Computed values

Formula  Symmetry  Case  Method  Remark  Result  lab value
Sn3GeO4  Cm  -  HSE06@PBE  doubtful: the cell's symmetry or starting geometry may have kept it from a lower structure  theoretical Eg 2.2 eV  -
Na6Mn2FeO6  C2/c  -  r²SCAN  -  theoretical Eg sampled on the k-grid (possibly larger than the full-zone gap, set to 0 when less than 0.1 eV) 0.13 eV  -
AlGe2TaO6  Fm-3m  -  HSE06@PBE  -  theoretical Eg 3.2 eV  -
Ca3AsCl3  Pm-3m  -  HSE06@PBE  -  theoretical Eg 2.8 eV  -
GaAlO3  Cm  +2.25% biaxial strain in (001), no Poisson relaxation  GGA-PBE  doubtful: it includes the strain energy of another functional's geometry  strain energy Es -2.704 meV atom⁻¹  -
hafnium disulphide (HfS2)  P-3m1  in the HfSe2 lattice  PBE+D3(BJ)  without LO-TO splitting  highest-frequency Γ mode without LO–TO splitting 308 cm⁻¹  unstrained HfS2 (P-3m1): highest zone-centre phonon = 338 cm⁻¹ (Raman at room temperature)
Co2NiAl  Pmmm  -  EAM (force field)  doubtful: it relaxed to a cell whose proportions differ from the given one's by over 8%  isotropic shear modulus μ (Hill approximation) 39.78 GPa; Young's modulus E in the Hill approximation 106.3 GPa; Voigt-Reuss-Hill Poisson ratio ν_VRH 0.336; polycrystalline P-wave velocity 4.835 km/s; isotropic aggregate VS 2.404 km/s; ΘD (elastic) 348.2 K  -
B2 cobalt monosilicide  -  -  WC  -  density of states N(E) averaged over approximately EF ± 0.2 eV 0.857 states/eV per atom; average vF 2.511 10⁵ m/s; spin polarisation near the Fermi level -56.56 %; maximum atom-resolved spin moment 0.576 Bohr magnetons  -
Sr3CoIrO6  R-3c  -  GGA-PBEsol  -  density of states N(E) averaged over approximately EF ± 0.4 eV 0.480 states/eV per atom; spin polarisation near the Fermi level -55.26 %; maximum atom-resolved spin moment 2.612 Bohr magnetons  ordered moment = 3.6 μB (for Co, 4 K, neutron powder diffraction)
Zr5CuPb3  P63/mcm  (10-10) biaxial strain, ε = +1%  DFT-LDA  -  density of states N(E) averaged over approximately EF ± 0.4 eV 0.807 states/eV per atom  -
GaBP2  P3m1  -  GW (G0W0 from PBEsol)  -  theoretical minimum direct band gap 1.734 eV  -
Fe2PtPd3Ni6  Pmm2  -  MACE-MPA-0 (machine-learned potential)  -  compression modulus 191 GPa  -